Simulation summary

hexagonal SrPt₃Si₂ (space group P6₃/mmc, No. 194) by DFT (PBEsol) (remark: without LO-TO splitting) => top zone-centre optical mode 337 cm-1
tetragonal Sr₂MnFeO₆ (space group P4/mmm, No. 123), neutral manganese vacancy defect, 40 atoms per supercell by HSE12s => total spin moment per cell 21 μ_B, maximum local spin moment 3.873 μ_B
MgCdSSe (space group Pmn21) by DFT (r2SCAN) => calculated direct band gap 1.999 eV
trigonal BaHfAs₂O₈ (space group P-3, No. 147), antimony incorporated on the arsenic sublattice, 1 out of 6 by hybrid DFT (HSE06) => calculated widest band gap in the vicinity of the Fermi level 5.200 eV, calculated energy gap between occupied and unoccupied states 5.200 eV
hexagonal YRhIn (space group P-62m, No. 189), (10-10) slab, 12.8 Å thick film by DFT (PBEsol) => N(E) within ~0.2 eV of EF 0.707 states/eV per atom
PdZn5 (space group Amm2) by SevenNet-l3i5 (machine-learned potential) => average volume per atom 15 Å3/atom
monoclinic NaP₂SbS₆ (space group P2₁, No. 4) by hybrid DFT (HSE06) => length of lattice vector a 6.576 Å, b-axis length 7.814 Å, c-axis length 9.482 Å
rhombohedral gallium(II) sulfide (space group R-3m, No. 166), molybdenum incorporated on the sulfur sublattice, 1 out of 14 by rMS-RPBEl => calculated widest band gap in the vicinity of the Fermi level 0.897 eV, calculated energy gap between occupied and unoccupied states 0.000 eV [experiment: GaS (3-layer polytype, R-3m): band gap 2.55 eV (film, room-temperature photoluminescence)]
hexagonal ZrCuSn (space group P6₃mc, No. 186) by DFT (r2SCAN) => N(E) within ~0.4 eV of EF 0.384 states/eV per atom
orthorhombic HfTi₂N₂ (space group Immm, No. 71), (010) slab, 6.1 Å thick film by r²SCAN+SOC => calculated VBM–CBM gap 0.0 eV
hexagonal Cu₅Al (space group P-62m, No. 189), (10-10) slab, 7.6 Å thick film by vdW-DF3-opt2 (remark: doubtful: it includes the strain energy of another functional's geometry) => surface energy σ 1.9 J/m2
tetragonal MgCdZnO₃ (space group P-4m2, No. 115) by hybrid DFT (HSE06) => calculated widest band gap in the vicinity of the Fermi level 2.268 eV, calculated energy gap between occupied and unoccupied states 2.268 eV